Simulation summary

AlBAs2 [#25] by rev-vdW-DF2 -> computed minimum direct band gap 0.767 eV
Sc2GaAlN4 [P3m1], -3% biaxial strain in the (0001) plane by PBEsol -> volume 12.1 Å^3/atom
rock-salt indium nitride, under biaxial strain of -0.75% in the (001) plane by LDA -> volume 12.2 Å^3/atom; vs observed: unstrained InN (P63mc): volume 15.39 Å³/atom (diffraction)
hafnium diselenide (HfSe2), 2D slab, under an in-plane biaxial strain of +2% by PBE -> electron affinity (EA) 4.81 eV
NbPBr [P-6m2] by PBE -> DOS within ~0.4 eV of EF 0.680 states/eV per atom
Pb2SnTiO6 [#123] by LAK -> computed minimum direct band gap 2.398 eV
Nb4VC5 [R-3m], +2% biaxial strain in the (11-20) plane by PBEsol -> DOS within ~0.2 eV of EF 0.431 states/eV per atom, total energy per atom referenced to zero strain 16.16 meV/atom, avg. in-plane stress (+ = tension) 11.97 GPa
ZrSnTe4, 2D slab by r2SCAN -> DOS within ~0.2 eV of EF 0.250 states/eV per atom
K2BaMgP2O8 [#164], under biaxial strain of -1.5% in the (0001) plane by PBEsol -> volume 12.8 Å^3/atom
W3MoSe6Te2 [#25], +1% uniaxial deformation along [001] by PBE+D3(BJ) -> longest W bond length in the first coordination shell 2.720 Å, mean strain normal to the load axis -0.180 %
GaAlAsBi [I212121], -1% biaxial strain in the (001) plane by MACE-MPA-0 (machine-learned potential) -> total energy per atom referenced to zero strain 1.164 meV/atom, avg. in-plane stress (+ = tension) -0.667 GPa
Pt3Zn3SnSb [#25], under biaxial strain of -0.75% in the (100) plane by PBE -> unit-cell parameter a 4.933 Å, b 6.098 Å, cell length c 4.619 Å, density 12.21 g/cm^3, mean nearest-neighbor separation 2.669 Å, minimum distance from Sb to its nearest neighbors 2.729 Å
MgLa2Ge2 [#127], -3% [110] uniaxial strain, lateral dimensions fixed by LDA -> DOS within ~0.2 eV of EF 0.403 states/eV per atom
δ-tantalum nitride by LDA -> volume 10.4 Å^3/atom; vs observed: TaN (P6/mmm): volume 11.31 Å³/atom (diffraction)
La3AlC [#221] by PET-MAD-S 1.6 (machine-learned potential) -> volume 27.7 Å^3/atom
C11b Hf2Cu by PBEsol -> DOS within ~0.2 eV of EF 0.498 states/eV per atom, mean Fermi velocity ⟨vF⟩ 4.200 10⁵ m/s, Drude ħω_p (rms average over x, y and z) 3.745 eV, intraband plasma frequency ωp (E ∥ ab) 3.934 eV, c-axis Drude plasma frequency 3.334 eV, direction-averaged resistivity scaling figure of merit (ρ0λ) 16.93 10⁻¹⁶ Ω m²
Bi2STe2 [#8] by r2SCAN+D3(BJ) -> formation energy per atom -0.24 eV per atom
CaPbHf2O6 [#123] by SevenNet-0+D3(BJ) (machine-learned potential) -> formation energy per atom -3.01 eV per atom
tetragonal barium titanate, -1.2% uniaxial deformation along [110] by SevenNet-l3i5 (machine-learned potential) -> total energy per atom referenced to zero strain 1.349 meV/atom, stress along the uniaxial loading direction (positive for tension) -2.671 GPa
NaY3S3TeSe [P-6] by PBEsol -> volume 37.4 Å^3/atom
VSSe, 2D slab, under an in-plane biaxial strain of -0.5% by PBE -> largest atomic spin magnetic moment 0.908 Bohr magnetons, total energy per atom referenced to zero strain 0.700 meV/atom, average in-plane stress (tensile positive) -0.607 N/m
Na4H3F [#221], +1% uniaxial deformation along [110] by PBE -> computed minimum direct band gap 4.701 eV
Mo4As3P [#5], under biaxial strain of -1% in the (100) plane by LDA -> unit-cell parameter a 4.662 Å, b 11.23 Å, cell length c 4.588 Å, density 8.839 g/cm^3, mean nearest-neighbor separation 2.456 Å, minimum distance from Mo to its nearest neighbors 2.439 Å
YLuSbBi [#160] by PBE -> DOS within ~0.2 eV of EF 0.153 states/eV per atom, mean Fermi velocity ⟨vF⟩ 6.999 10⁵ m/s
Sc2AlGa3N6 [#8] by MACE-MPA-0 (machine-learned potential) (remark: without LO-TO splitting) -> highest optical phonon frequency at Γ 624 cm⁻¹
Ca2TiGeN4 [#82], under biaxial strain of -3% in the (001) plane by PBEsol -> harmonic mean of the directional hole effective masses 1.878 m_0, total energy per atom referenced to zero strain 7.648 meV/atom, avg. in-plane stress (+ = tension) -2.530 GPa
Mg3PbS4 [#221] by PBE -> density 4.097 g/cm^3, mean nearest-neighbor separation 2.745 Å, unit-cell parameter a 5.491 Å, average distance from the Pb site to its 6 nearest neighbors 2.745 Å
Ge3Si [#187], +3% [0001] uniaxial strain, lateral dimensions fixed by LDA (remark: without LO-TO splitting) -> highest optical phonon frequency at Γ 384 cm⁻¹
LiCo7O8 [#166] by PBE (remark: doubtful) -> DOS within ~0.4 eV of EF 1.207 states/eV per atom, spin polarization near EF -8.84 %
Li2BiNbO6 [#148] by PBEsol (remark: doubtful: it includes the strain energy of another functional's geometry) -> formation energy per atom -1.93 eV per atom
B2PN [#115] by HSE06 -> computed minimum direct band gap 1.361 eV
Ti2NF2Cl [#47], -1% uniaxial deformation along [010] by PBEsol -> volume 13.1 Å^3/atom